Calculated properties

Mn2O3 (Pbca)
functional: revTPSS
volume: 10.5 Å³ per atom
experimental value: volume 10.43 Å³/atom (diffraction)

tetragonal CeC$_2$
functional: HSEsol
volume: 15.7 Å³ per atom
experimental value: volume 16.21 Å³/atom (diffraction)

AlB2-type HoB$_2$
functional: r2SCANh
volume: 11.8 Å³ per atom
experimental value: volume 11.85 Å³/atom (diffraction)

pyrite FeS$_2$
functional: MACE-MPA-0 (a learned potential that was trained on PBE), at its own relaxed structure and not DFT's
volume: 13.2 Å³ per atom
experimental value: volume 13.25 Å³/atom (295 K, diffraction)

trigonal MnBr$_2$ (manganese bromide) (P$\bar{3}$m1, #164)
functional: optB88-vdW
volume: 26.6 Å³ per atom

cooperite (PtS)
functional: r2SCAN-L
volume: 19.0 Å³ per atom
experimental value: volume 18.36 Å³/atom (diffraction)

stannite SnCdCu$_2$Se$_4$
functional: RPBE
volume: 26.4 Å³ per atom
experimental value: volume 24.26 Å³/atom (diffraction)

wurtzite BeO
functional: rVV10
volume: 7.1 Å³ per atom
experimental value: volume 6.90 Å³/atom (diffraction)

CaMg2 (P63/mmc)
functional: PET-MAD (a learned potential that was trained on r2SCAN), at its own relaxed structure and not DFT's
volume: 28.7 Å³ per atom
experimental value: volume 28.74 Å³/atom (293 K, diffraction)

dwornikite (NiSO$_4$·H$_2$O)
functional: r2SCAN+D3
volume: 9.3 Å³ per atom
experimental value: volume 9.53 Å³/atom (diffraction)

tetragonal ZnBr$_2$ (zinc bromide) (I4$_1$/acd, #142)
functional: HSEsol
volume: 31.7 Å³ per atom
experimental value: volume 29.42 Å³/atom (diffraction)

orthorhombic Cs$_2$Ba$_3$P$_4$O$_{14}$ (P2$_1$2$_1$2$_1$, #19)
functional: HSE06+D3
volume: 17.2 Å³ per atom
experimental value: volume 17.60 Å³/atom (296 K, diffraction)

tetragonal Ni$_2$LuB$_2$C (I4/mmm, #139)
functional: HSEsol
volume: 10.2 Å³ per atom

Pb2NbO2(SeO3)2Cl (P21)
functional: HSEsol
volume: 16.3 Å³ per atom
experimental value: volume 16.40 Å³/atom (293 K, diffraction)

hexagonal IrSi$_3$ (iridium silicide) (P6$_3$mc, #186)
functional: HSE06+D3
volume: 14.6 Å³ per atom
experimental value: volume 13.57 Å³/atom (diffraction)

orthorhombic PtSi (Pnma, #62)
functional: MACE-MPA-0 (a learned potential that was trained on PBE), at its own relaxed structure and not DFT's
volume: 15.2 Å³ per atom
experimental value: volume 14.95 Å³/atom (diffraction)

cubic NbRh$_3$ intermetallic (Pm$\bar{3}$m, #221)
functional: r2SCAN+D3
volume: 14.3 Å³ per atom
experimental value: volume 14.34 Å³/atom (diffraction)

D-type Er$_2$S$_3$
functional: OFR2
volume: 22.5 Å³ per atom
experimental value: volume 22.95 Å³/atom (diffraction)

CaTiSiO5 (C2/c)
functional: rVV10
volume: 11.8 Å³ per atom
experimental value: volume 11.45 Å³/atom (diffraction)

orthorhombic Ir$_2$S$_3$ (iridium sulfide) (Pbcn, #60)
functional: DFT-PBE
volume: 16.0 Å³ per atom

YAuGe (P63mc)
functional: B3LYP
volume: 21.8 Å³ per atom
experimental value: volume 20.52 Å³/atom (diffraction)

AlB2-type LuB$_2$ (P6/mmm, #191)
functional: DFT-r2SCAN
volume: 11.2 Å³ per atom
experimental value: volume 11.26 Å³/atom (diffraction)

delta-MoN (P6$_3$mc, #186)
functional: MS2
volume: 9.9 Å³ per atom
experimental value: volume 10.01 Å³/atom (diffraction)

hexagonal YSi$_2$ (yttrium silicide) (P6/mmm, #191)
functional: DFT-r2SCAN
volume: 19.1 Å³ per atom
experimental value: volume 17.71 Å³/atom (diffraction)